Simulation summary

- Ru2IrO6 [P-3m1]: DFT-PBEsol (remark: without LO-TO splitting) ω_max(Γ) 599 1/cm
- MgSn3C4N8 [R-3m]: hybrid DFT (HSE06) (remark: without LO-TO splitting) ω_max(Γ) 1965 1/cm
- NaGaBi [C2/m]: PET-OMat-S (machine-learned potential) (remark: without LO-TO splitting) ω_max(Γ) 174 1/cm
- wolframite InTaO4 [P2/c], -1% uniaxial strain along [100]: DFT-PBEsol (remark: without LO-TO splitting) ω_max(Γ) 807 1/cm [expt.: unstrained InTaO4 (P2/c): highest zone-centre phonon 829 cm⁻¹ (powder, Raman scattering)]
- PtCuO2 [P2/m]: SevenNet-0 (machine-learned potential) (remark: without LO-TO splitting) ω_max(Γ) 553 1/cm
- trigonal potassium hexafluorogermanate, +1.2% biaxial strain in the (0001) plane: DFT-PBEsol (remark: without LO-TO splitting) ω_max(Γ) 579 1/cm [expt.: unstrained K2GeF6 (P-3m1): highest zone-centre phonon 630 cm⁻¹ (powder, Raman)]
- Cs2TiBr4I2 [Immm]: PET-OMat-S (machine-learned potential) (remark: without LO-TO splitting) ω_max(Γ) 246 1/cm
- SnPb2STe2 [P-3m1]: PET-OMat-S (machine-learned potential) (remark: without LO-TO splitting) ω_max(Γ) 172 1/cm
- Ru4Cu3Ag2 [Imm2]: PET-OMat-S (machine-learned potential) (remark: without LO-TO splitting) ω_max(Γ) 239 1/cm
- CuIrNiAl [Pmmm]: PET-OMat-S (machine-learned potential) (remark: without LO-TO splitting) ω_max(Γ) 357 1/cm
- C4H14F2CoN2O6 [P21/c]: DFT-PBEsol (remark: without LO-TO splitting) ω_max(Γ) 3475 1/cm
- Ca4RhAg3 [R-3m]: PET-MAD-S 1.6 (machine-learned potential) (remark: without LO-TO splitting) ω_max(Γ) 209 1/cm